Simulation summary

Crystal & Space group & System & Method & Remark & Result & measured \\
\hline
ordered Hg$_{0.5}$Cd$_{0.5}$Se & No. 115 & - & r2SCAN+rVV10 & - & net magnetic moment μ 0.00 Bohr magnetons per atom & - \\
Sb2Te & P-3m1 & - & r2SCAN+D4 & - & free-carrier plasma frequency along the direction where it is highest 9.36 eV; ρ × λ 8.6 10⁻¹⁶ Ω m²; product of bulk resistivity and mean free path along the most favourable axis 8.0 10⁻¹⁶ Ω m²; resistivity–mean free path product along the least favorable axis 9.0 10⁻¹⁶ Ω m² & - \\
Ac2MgO4 & I4/mmm & - & HSE06 & - & calculated bandgap 3.89 eV & - \\
rhombohedral KNbO$_3$ & - & (12$\bar{3}$2) surface & r2SCAN & - & surface energy σ 0.99 J m-2 & - \\
MgSiN2 & Pmc21 & - & r2SCAN & - & calculated minimum direct band gap 3.89 eV & MgSiN2 (Pna21): smallest direct gap 6.35 eV (film, optical transmittance) \\
TlBi & No. 194 & - & LDA & - & shear modulus μ 8 GPa; Young's modulus (Y) 24 GPa & - \\
MgHfWO6 & R3 & - & r2SCAN & - & formation enthalpy -2.94 eV/atom & - \\
Sr$_2$EuMgSi$_2$O$_8$ & No. 13 & - & r2SCAN & - & cell volume per atom 12.8 Å³ per atom & - \\
PbRe$_2$O$_8$ & No. 147 & - & r2SCAN & - & optical permittivity ε$_{opt}$ 3.27; min. optical phonon freq. (Γ point) 22 cm^-1; top of the phonon spectrum at Γ with the LO–TO correction applied 1010 cm^-1 & - \\
Hf$_3$Te$_2$ & No. 139 & - & Eliashberg theory (on r2SCAN's linear response, with PBEsol's spin-orbit correction) & - & linear specific heat coefficient γ$_{el}$ (r2SCAN, incl. any SOC correction) 5.87 mJ/(mol K²); anisotropic Migdal–Eliashberg critical temperature T$_c$ (r²SCAN, SOC-corrected where applicable) 0.4 K; electron-phonon coupling constant λ 0.38; T$_c$ (iso. Eliashberg, r2SCAN, incl. any SOC correction) 0.0 K; λ⟨ω²⟩ (r2SCAN, with any SOC correction) 43 meV²; α²F-weighted log-average phonon energy from r2SCAN, including any correction for SOC 8.6 meV & - \\
NdCuSb$_2$ & No. 129 & (101) surface & r2SCAN & - & work function φ 4.40 eV & - \\
wolframite-type InTaO$_4$ & - & - & G₀W₀@r2SCAN, before the exciton & - & calculated G0W0 band gap without excitonic effects 5.73 eV & - \\
LiAlSiTe$_4$ & No. 6 & - & r2SCAN & - & cell volume per atom 31.4 Å³ per atom & - \\
C15 PrFe$_2$ & No. 227 & - & r2SCAN & 4f levels left out & calculated bandgap 0.00 eV & - \\
Li$_2$BeGeS$_4$ & No. 121 & - & HSE06 & - & calculated minimum direct band gap 3.04 eV; calculated energy gap including spin-orbit interaction 3.00 eV & - \\
Ti$_2$NbB$_6$ & No. 166 & - & r2SCAN & - & net magnetic moment μ 0.00 Bohr magnetons per atom & - \\
Co$_4$Be$_2$Ge$_3$ & No. 166 & - & r2SCAN & - & cell volume per atom 11.1 Å³ per atom & - \\
Ba5Ge2W2O15 & P-3m1 & temperature: 300, mass of: Ge, mass: 178.5 & Boltzmann equation in PET-MAD, on a structure that the potential relaxed and DFT didn't, with Ge's mass set to 178.5 & - & average lattice thermal conductivity at 300 K from the Boltzmann transport equation (machine-learned potential, mass of one element changed) 2.12 W/(m·K); maximum directional κ$_{lat}$ at T = 300 K from the phonon BTE with an ML potential and an artificial mass for one element 2.57 W/(m·K); lowest directional κ$_L$ at 300 K from the phonon Boltzmann transport equation using a machine-learning interatomic potential, with one element's mass modified 1.20 W/(m·K); ratio of κ$_{ph}$ along the most conductive direction to that along the least conductive at 300 K with one element assigned a different mass (Boltzmann transport, ML force field) 2.14; average κ$_L$ at 300 K without isotope scattering (MLIP, BTE, one element's mass altered) 2.12 W/(m·K); average phonon linewidth-to-frequency ratio at 300 K from the Boltzmann transport equation using a machine-learned potential with the mass of one element altered 5.89 % & - \\
AlHf$_6$N$_4$ & No. 194 & - & r2SCAN & - & net magnetic moment μ 0.00 Bohr magnetons per atom & - \\
PF$_3$ & No. 198 & - & r2SCAN & - & ρ 1.87 g/cm^3; ΔE vs. competing phases 31 meV atom⁻¹; cohesion energy 3.99 eV/atom & - \\
Ba2Pb & Fm-3m & - & r2SCAN & - & net magnetic moment μ 0.00 Bohr magnetons per atom & - \\
CuSbTe$_2$ & No. 62 & - & r2SCAN+rVV10 & - & cell volume per atom 28.6 Å³ per atom & - \\
Zn$_2$SnON$_2$ & No. 119 & temperature: 300, grain: 20 & HSE06 & - & c-axis lattice thermal conductivity at 300 K from the Boltzmann transport equation with HSE06 39.87 W/(m·K) & - \\
Pd$_2$Ag$_3$Zn & No. 123 & - & r2SCAN & - & net magnetic moment μ 0.00 Bohr magnetons per atom & - \\